monoclinic NbMoSi₄ (#12), under 6 GPa pressure | HSE (remark: without LO-TO splitting) | highest optical phonon frequency at Γ: 428 cm-1
tetragonal SrMg₂Al₂ (#139) | PET-MAD-S 1.6 (machine-learned potential) | frequency of the lowest Γ-point optical mode (negative values denote imaginary frequencies): 24.19 cm-1
tetragonal MgPtIn (#107) | HSE | computed band-gap energy: 0.00 eV
tetragonal ZnS (#87) | r2SCAN+D3(BJ)-ATM | one-third of the trace of the high-frequency dielectric tensor: 4.657 | directionally averaged long-wavelength refractive index: 2.158 | extraordinary minus ordinary refractive index: 0.034; vs experiment: ZnS (F-43m): refractive index 2.364 (at 600 nm, minimum deviation in a prism); ZnS (wurtzite, P63mc): size of the birefringence 0.004 (single crystal, at 1400 nm); ZnS (zincblende, F-43m): electronic permittivity 5.14
TaIr2Cu (I4/mmm), -1.6% biaxial strain in the (001) plane | OFR2 | DOS within ~0.2 eV of E_F: 0.553 states/eV per atom | Fermi-surface average of v_F: 5.340 10⁵ m/s | energy relative to the unstrained structure: 5.928 meV/atom | mean in-plane stress σ_∥ (positive = tensile): -4.228 GPa
triclinic ZnInAlSe₃S (#1) | r²SCAN (remark: doubtful) | directional harmonic mean hole mass ⟨1/m_h*⟩⁻¹: 0.453 m0
rhombohedral LaNiAuGa (#160) | r²SCAN (remark: without LO-TO splitting) | highest optical phonon frequency at Γ: 206 cm-1
Ca2CuIn (P4/mmm), on the lattice of Ca2AgIn | r2SCAN-L | DOS within ~0.2 eV of E_F: 0.699 states/eV per atom